DFT results

According to GGA-PBE, H2PbFe2As2O10 [C2/m] (magnetic ordering: ferromagnetic) has a unit cell dimension a of 9.278 Å, a unit-cell parameter b of 6.287 Å, a c of 7.728 Å, a theoretical density of 5.101 g/cc, an avg. NN distance rNN of 1.628 Å and a conventional unit cell angle β of 114.4 °. In experiments on H2PbFe2As2O10 (C2/m), a = 9.066, b = 6.286, c = 7.564 Å (X-ray structure refinement, on the paper's own axes). In experiments on H2PbFe2As2O10 (carminite, Cccm), the density is 5.46 g/cm³ (X-ray cell). At the GGA-PBEsol level, WC-type MoP shows a unit cell dimension a of 3.209 Å, a c of 3.172 Å, a theoretical density of 7.450 g/cc, an avg. NN distance rNN of 2.439 Å, a shortest Mo nearest-neighbour distance of 2.439 Å and a distance from Mo to its farthest first-shell neighbor of 2.439 Å. In experiments on it, a = 3.23 Å (hP2) and the density is 7.34 g/cm³ (hexagonal, 298 K).